crystal  space group  system  expt.  method  remark  cell volume per atom [Å³ per atom]
AlPt2Ti  #123  -3% isotropic strain within the (001) plane  -  SCAN  -  13.9
CSi  #115  +0.5% isotropic strain within the (001) plane  unstrained CSi (R3m): volume = 10.33 Å³/atom (diffraction)  LDA  -  10.5
EuC2  C2/c  -  -  HSE06  -  18.5
alpha-CsO4Re  -  under 4 GPa  -  PBEsol  -  18.3
ordered Cs1.5Rb0.25K0.25HgP  #8  -  -  PET-OMAD-S (machine-learned potential)  doubtful: it relaxed to a cell whose proportions differ from the given one's by over 8%  45.3
TaW5  #123  +1% isotropic strain within the (001) plane  -  PET-OMAD-S (machine-learned potential)  -  16.1
ordered Sn0.25Ge0.75S  #166  -  -  SevenNet-0 (machine-learned potential)  -  21.3
chalcopyrite CuInSe2  -  -  volume = 24.29 Å³/atom (diffraction)  GAM  -  27.1
full-Heusler Co2GeMn  -  +2% isotropic strain within the (111) plane  -  SevenNet-0 (machine-learned potential)  -  12.0
bcc Sr  -  -1.5% isotropic strain within the (111) plane  unstrained Sr (Fm-3m): volume = 56.32 Å³/atom (diffraction)  LDA  -  46.4
Pd6Si  #123  -  -  GFN1-xTB (tight binding)  -  16.0
Cu4NbTi4W3  #2  -  -  MACE-MPA-0 (machine-learned potential)  -  15.1
PdV4  #69  -  -  MEAM (force field)  -  14.1
Al2MoTi3  #123  -  -  PET-MAD-S 1.6 (machine-learned potential)  -  16.1
SrPt2PbGe  P4/nmm  -  -  r2SCAN+SOC  -  22.1
Bi2O6U  #164  +1.5% isotropic strain within the (0001) plane  -  PBEsol  -  13.9